- orthorhombic NbTi3N4 (space group Cmmm, no. 65), lattice fixed to that of Zr3NbN4: optB88-vdW calculated band gap 0.00 eV
- tetragonal NiMnCoFe (space group P4mm, no. 99), lattice fixed to that of FeCoPtNi: GGA-PBE N(E) within ~0.2 eV of EF 0.899 states/eV per atom, spin polarisation near the Fermi level -65.30 %, maximum local spin moment 3.376 Bohr magnetons
- tetragonal Si5C (space group I-4m2, no. 119), +1% [001] uniaxial strain: DFT-LDA N(E) within ~0.2 eV of EF 0.056 states/eV per atom
- monoclinic PtFe6O8 (space group C2/m, no. 12): r²SCAN magnetic moment 0.00 Bohr magnetons per atom
- Ti4Ga3Al (space group Pmmm): MACE-MPA-0 (machine-learned potential) lowest zone-center optical phonon frequency (negative if imaginary) 104.5 cm^-1
- tetragonal CrBi2O6 (space group I-42m, no. 121): RPBE (remark: doubtful) electron effective mass m* 1.46 m_e
- AgPbAs (space group P42/mmc): GGA-PBEsol lowest zone-center optical phonon frequency (negative if imaginary) -66.61 cm^-1
- tetragonal ordered Sr0.5Ca0.5SnO3 (space group P4/mmm, no. 123): GGA-PBEsol ρ_calc 5.791 g/cm³, mean NN distance 2.184 Å, a-axis length 4.044 Å, lattice parameter c 8.086 Å, average of the 6 shortest interatomic distances from the Sn site 2.022 Å
- trigonal Co2PtMn3Sb3 (space group P3m1, no. 156): GGA-PBEsol formation energy -0.15 eV atom⁻¹
- GaIn2PAs2 (space group P3m1): GGA-PBEsol (remark: without LO-TO splitting) top zone-centre optical mode 339 cm^-1
- ZnSiO3 (space group Cm), +1% biaxial strain in the (001) plane: GGA-PBEsol a-axis length 12.05 Å, length of lattice vector b 2.840 Å, lattice parameter c 6.166 Å, ρ_calc 4.657 g/cm³, mean NN distance 1.747 Å, shortest Zn nearest-neighbour distance 1.831 Å; vs expt.: unstrained ZnSiO3 (ilmenite, R-3): density 5.253 g/cm³ (X-ray density, powder X-ray diffraction)
- C40 VSi2 (space group P6422, no. 181), -4.5% equibiaxial strain in (10-10): PET-OMat-S (machine-learned potential) volume 12.0 A^3/atom; vs expt.: unstrained VSi2 (P6422): volume 12.82 Å³/atom (diffraction)